Crystal, Space group, Functional, Cell volume per atom [Å^3/atom], measured
BeMo₂O₂(P₂O₇)₂, "P4̄2₁c, tetragonal", r2SCAN+U, 16.6, -
Cs₄CuO₃, "Immm, orthorhombic", r2SCAN+rVV10, 26.7, -
LiPdTe, P4/nmm, r2SCAN+rVV10, 19.1, -
RbAuI₃, "C2/m, monoclinic", DFT-PBE, 44.5, "volume 40.85 Å³/atom (295 K, diffraction)"
rubidium hexafluororuthenate(V) (RbRuF₆), "R3̄, rhombohedral", r2SCAN+rVV10, 14.9, -
ThI2F2, I-42d, r2SCAN+rVV10, 26.1, -
Cs₂GeI₆, "Fm3̄m, cubic", DFT (r2SCAN), 43.8, -
CsSbI₆, "C2/c, monoclinic", r2SCAN+rVV10, 42.7, -
Os₂Al₃, "I4/mmm, tetragonal", DFT (r2SCAN), 13.7, -
MgZn₂N₂, "P3̄m1, trigonal", DFT (r2SCAN), 10.9, -
LiNiF₃, "R3̄, rhombohedral", r2SCAN+rVV10, 10.0, -
Nb₃Sb, "Pm3̄n, cubic", DFT (r2SCAN), 18.4, volume 18.19 Å³/atom (diffraction)
K₂NiBr₆, "P6₃mc, hexagonal", r2SCAN+rVV10, 28.0, -
zirconium silicon telluride (ZrSiTe), "P4/nmm, tetragonal", HSE06+D3, 19.7, volume 21.58 Å³/atom (diffraction)
Mg₃TeSeS, "P2₁, monoclinic", r2SCAN+rVV10, 26.9, -
Mg4Pd3Bi, P4/mmm, DFT-PBE, 18.4, -